Simulation summary

1. rock-salt SrS (Fm-3m): r2SCAN meta-GGA κ<sub>l</sub>,avg (300 K) 13.31 W/m-K, average κ<sub>L</sub> at room temperature (isotopically pure) 13.43 W/m-K
2. GeSiO<sub>4</sub> (Cmmm), -1% isotropic strain within the (001) plane: PET-MAD-S 1.6 (machine-learned potential) κ<sub>l</sub>,avg (300 K) 55.26 W/m-K, average κ<sub>L</sub> at room temperature (isotopically pure) 58.28 W/m-K
3. In<sub>2</sub>BP<sub>3</sub> (I-4m2), -1.5% [001] uniaxial strain: PET-OMAD-S (machine-learned potential) κ<sub>l</sub>,avg (300 K) 13.66 W/m-K, lattice thermal conductivity perpendicular to the c axis at room temperature 15.75 W/m-K, average κ<sub>L</sub> at room temperature (isotopically pure) 13.74 W/m-K
4. 3R-MoSe<sub>2</sub>, -1.6% [0001] uniaxial strain: PET-MAD-S 1.6+D3(BJ) (machine-learned potential) κ<sub>l</sub>,avg (300 K) 40.76 W/m-K, lattice thermal conductivity perpendicular to the c axis at room temperature 59.67 W/m-K, phonon thermal conductivity along the c-axis at room temperature 2.933 W/m-K, average κ<sub>L</sub> at room temperature (isotopically pure) 45.33 W/m-K; vs experiment: unstrained MoSe2 (P63/mmc): thermal conductivity = 2.5 W/(m K) (along c, 295 K, time-domain thermoreflectance), thermal conductivity = 35 W/(m K) (in the basal plane, 295 K, time-domain thermoreflectance)
5. hexagonal LiO, -0.8% isotropic strain within the (0001) plane: r2SCAN meta-GGA (remark: doubtful) κ<sub>l</sub>,avg (300 K) 8.303 W/m-K, phonon thermal conductivity along the c-axis at room temperature 6.419 W/m-K, average κ<sub>L</sub> at room temperature (isotopically pure) 8.419 W/m-K
6. TiSi2C3 (P63mc), +2% uniaxial strain along [0001]: PET-MAD-S 1.6 (machine-learned potential) κ<sub>l</sub>,avg (300 K) 148.9 W/m-K, lattice thermal conductivity perpendicular to the c axis at room temperature 183.6 W/m-K, phonon thermal conductivity along the c-axis at room temperature 79.55 W/m-K, average κ<sub>L</sub> at room temperature (isotopically pure) 168.8 W/m-K
7. scheelite-type PbMoO<sub>4</sub>, under 3 GPa: PET-OMAD-S (machine-learned potential) κ<sub>l</sub>,avg (300 K) 1.924 W/m-K, lattice thermal conductivity perpendicular to the c axis at room temperature 2.012 W/m-K, phonon thermal conductivity along the c-axis at room temperature 1.750 W/m-K, average κ<sub>L</sub> at room temperature (isotopically pure) 1.931 W/m-K; vs experiment: PbMoO4 (I41/a) at ambient pressure: thermal conductivity = 1.5 W/(m K) (same along a and c), thermal conductivity = 1.5 W/(m K) (along c)
8. Mg<sub>3</sub>ZnO<sub>4</sub> (Pmm2): r2SCAN meta-GGA κ<sub>l</sub>,avg (300 K) 27.45 W/m-K, average κ<sub>L</sub> at room temperature (isotopically pure) 28.41 W/m-K
9. chalcopyrite CuInS<sub>2</sub> (I-42d): PET-OMat-S (machine-learned potential) κ<sub>l</sub>,avg (300 K) 7.358 W/m-K, lattice thermal conductivity perpendicular to the c axis at room temperature 7.253 W/m-K, phonon thermal conductivity along the c-axis at room temperature 7.569 W/m-K, average κ<sub>L</sub> at room temperature (isotopically pure) 7.382 W/m-K; vs experiment: thermal conductivity = 0.037 W/(cm K) (chalcopyrite)
10. ZnHg<sub>4</sub>Se<sub>5</sub> (I-4m2): DFT (PBEsol) (remark: doubtful) κ<sub>l</sub>,avg (300 K) 1.046 W/m-K, lattice thermal conductivity perpendicular to the c axis at room temperature 1.158 W/m-K, average κ<sub>L</sub> at room temperature (isotopically pure) 1.051 W/m-K
11. Sc2Au2SnGe (P-4m2): PET-OMat-S (machine-learned potential) κ<sub>l</sub>,avg (300 K) 7.225 W/m-K, lattice thermal conductivity perpendicular to the c axis at room temperature 7.272 W/m-K, phonon thermal conductivity along the c-axis at room temperature 7.130 W/m-K, average κ<sub>L</sub> at room temperature (isotopically pure) 7.259 W/m-K
12. chalcopyrite CuBSe2 (I-42d): PET-OMAD-S+D3(BJ) (machine-learned potential) κ<sub>l</sub>,avg (300 K) 9.368 W/m-K, lattice thermal conductivity perpendicular to the c axis at room temperature 9.168 W/m-K, phonon thermal conductivity along the c-axis at room temperature 9.767 W/m-K, average κ<sub>L</sub> at room temperature (isotopically pure) 9.817 W/m-K
13. Cd<sub>3</sub>Se<sub>2</sub>Te (P3m1): PET-OMat-S (machine-learned potential) κ<sub>l</sub>,avg (300 K) 4.435 W/m-K, lattice thermal conductivity perpendicular to the c axis at room temperature 4.494 W/m-K, phonon thermal conductivity along the c-axis at room temperature 4.316 W/m-K, average κ<sub>L</sub> at room temperature (isotopically pure) 4.494 W/m-K
14. Sn<sub>3</sub>Ge<sub>5</sub> (P-43m): DFT (PBEsol) (remark: metallic, and in good metals electrons carry most of the heat; the lattice part leaves out scattering by electrons, so may be too high) κ<sub>l</sub>,avg (300 K) 22.59 W/m-K, average κ<sub>L</sub> at room temperature (isotopically pure) 24.13 W/m-K
15. MgZnO<sub>2</sub> (Cmmm), +1.5% isotropic strain within the (001) plane: r2SCAN meta-GGA κ<sub>l</sub>,avg (300 K) 29.33 W/m-K, average κ<sub>L</sub> at room temperature (isotopically pure) 31.06 W/m-K
16. wurtzite BeO (P63mc): r2SCAN meta-GGA κ<sub>l</sub>,avg (300 K) 353.9 W/m-K, lattice thermal conductivity perpendicular to the c axis at room temperature 356.1 W/m-K, phonon thermal conductivity along the c-axis at room temperature 349.7 W/m-K, average κ<sub>L</sub> at room temperature (isotopically pure) 362.1 W/m-K; vs experiment: thermal conductivity = 250 W/(m K) (wurtzite, ceramic), thermal conductivity = 370 W/(m K) (bromellite, in the basal plane), thermal conductivity = 210 W/(m K) (300 K)